rhombohedral yttrium oxychloride by r2SCAN+D4 -> formation enthalpy -3.50 eV atom⁻¹; vs observed: YOCl (P4/nmm): formation enthalpy -1005 kJ/mol (powder, 298 K, solution calorimetry in 4 N HCl)
hexagonal Au2GaMg [P6_3/mmc, No. 194] by DFT (r2SCAN) -> formation enthalpy -0.44 eV atom⁻¹
YCl [R-3m] by r2SCAN+rVV10 (remark: the magnetic order is undecided) -> largest atomic magnetic moment 0.27 μ_B, magnetization 0.18 T, magnitude of the spin polarisation P at the Fermi energy 81 %, energy of the lowest non-ferromagnetic order relative to the ferromagnetic state 1 meV per magnetic atom
tetragonal Ba2Na [I4/mmm, No. 139] by DFT-PBE -> mass per unit volume 2.92 g/cc, energy relative to the most stable decomposition products 31 meV/atom, cohesive energy of the solid 1.60 eV atom⁻¹, density of states at the Fermi energy 1.47 per eV per atom
orthorhombic BaSScSn [Cmcm, No. 63] by DFT (r2SCAN) -> cell volume per atom 27.9 Å³/atom
LaHTe [P63/mmc] by r2SCAN+rVV10 -> cell volume per atom 22.7 Å³/atom
TiN gate on 2.1-nm-thick HfO2 and 0.5-nm-thick SiO2 with 3 oxygen-plane and 4 contact-plane vacancies, a capping plane containing 1 Al and 2 Zr, and a second plane containing 1 C by PBE -> V_th 0.465 V, log10 of the gate leakage current density -4.92 A/cm², channel charge per unit area 3.86 10¹²/cm², EWF 4.66 eV, W_sep 8.88 J/m^2
ZnO [P63mc] by hybrid DFT (HSE06) -> calculated electronic band gap 2.46 eV; vs observed: ZnO (adamantine, P63mc): band gap 3.3 eV (300 K)
CuGaSe2 with Be impurities at 10^16 cm⁻³, obtained under growth conditions of T = 950 °C, anion share 0.5 and Cu share 1 by r2SCAN (remark: in holes, at the solubility limit) -> log10 of the doping limit per cubic centimeter 20.99
monoclinic Dy3PbPd2Y2 [C2/m, No. 12] by DFT (r2SCAN) -> mass per unit volume 8.60 g/cc, energy relative to the most stable decomposition products 112 meV/atom, density of states at the Fermi energy 0.83 per eV per atom
hexagonal BaH5Rb3 [P6_3/mmc, No. 194] by DFT (LDA) -> cell volume per atom 21.7 Å³/atom
monoclinic Pt2Si2Y [C2/m, No. 12] by DFT-PBEsol -> net magnetization 0.00 μ_B/atom
Si: the Si(001) surface with 1 B, 1 Cl and 4 H added, structure 0e9c39 by DFT (r2SCAN) -> E_rel (start = 0) -4.81 eV
CaPdSi3 [I4mm] by DFT (r2SCAN) -> cell volume per atom 17.6 Å³/atom
BaLa3Sn2 [P4/nmm] by DFT-PBE -> mass per unit volume 5.89 g/cc, cohesive energy of the solid 4.08 eV atom⁻¹, density of states at the Fermi energy 1.09 per eV per atom
hexagonal AlBaPd [P6_3/mmc, No. 194] by DFT (r2SCAN) -> formation enthalpy -0.54 eV atom⁻¹